Computed values

Q: What does r²SCAN give for the ZnMnGeO₄ (1 0 1) surface [#62]?
A: The surface energy γ is 1.12 J/m².

Task: estimate the r²SCAN result for Mn₅Co₆Al [#65].
Answer: density 7.95 g/cm3, energy relative to the most stable decomposition products 50 meV per atom, cohesive energy 4.20 eV/atom and density of states at the Fermi level 0.58 per eV per atom

Q: What does r²SCAN give for monoclinic copper difluoride?
A: The magnetic moment is 0.00 μB per atom.

Q: What does r²SCAN give for TiMnIr2 [Fm-3m]?
A: The formation energy from the elements is -0.78 eV/atom.

Q: What does HSEsol give for Sr₈Pa₃IrF₄₄ [#1]?
A: The atomic volume is 15.4 Å³ per atom.

Task: estimate the the study of adsorption in HSE06 (starting from r²SCAN's structures) result for the (112) surface of Ta2Nb5Mo4 [C2/m].
Answer: DFT-HSE06 adsorption energy of atomic hydrogen -1.11 eV, DFT-HSE06 adsorption energy of atomic chlorine -2.49 eV and HSE06 adsorption energy difference ΔE_H* − ΔE_Cl* 1.38 eV

Q: What does RPBE give for the (10-10) surface of CaCu5-type GdFe5 [P6/mmm]?
A: The RPBE ΔE_ads(*H) is -0.714 eV.

Task: estimate the DFT-LDA result for the (0001) surface of Ti3SnC2 [P63/mmc].
Answer: electron work function 4.95 eV

Task: estimate the r²SCAN+rVV10 result for Mg₃HgTe₄ [#215].
Answer: modulus of elasticity in shear 13 GPa and E 35 GPa

Task: estimate the HSE result for GaTaO₄ (gallium orthotantalate) [#12].
Answer: calculated minimum vertical gap between the valence and conduction bands 6.10 eV and calculated E_g (with SOC) 5.80 eV
Experiment gives GaTaO4 (P2/c) a band gap of 4.61 eV (powder, diffuse reflectance).

Q: What does HSE06+D3 give for Ge₃As₂Te₆ [#166]?
A: The calculated minimum vertical gap between the valence and conduction bands is 0.13 eV, the calculated E_g (with SOC) is 0.00 eV, the density is 6.74 g/cm3 and the energy relative to the most stable decomposition products is 15 meV per atom.
In the lab, it shows a density of 6.29 g/cm³ (trigonal, X-ray density).

Task: estimate the HSE06 with spin-orbit coupling result for K₂PtAs₂ [#63].
Answer: calculated band-gap energy 0.96 eV

Task: estimate the r²SCAN+U result for Ca₄ZnFe₃Si₈O₂₄ [#3].
Answer: density 3.69 g/cm3 and energy relative to the most stable decomposition products 3 meV per atom

Q: What does r²SCAN give for Ba₇Mo₄O₁₉ [#12]?
A: The compression modulus is 84 GPa.

Task: estimate the r²SCAN+rVV10, averaged at 300 K result for AgCd₂AlSe₄ [#121].
Answer: average hole effective mass 1.34 mₑ

Task: estimate the r²SCAN result for the AgBiCl₄ (0 1 0) surface [#15].
Answer: surface energy γ 0.13 J/m²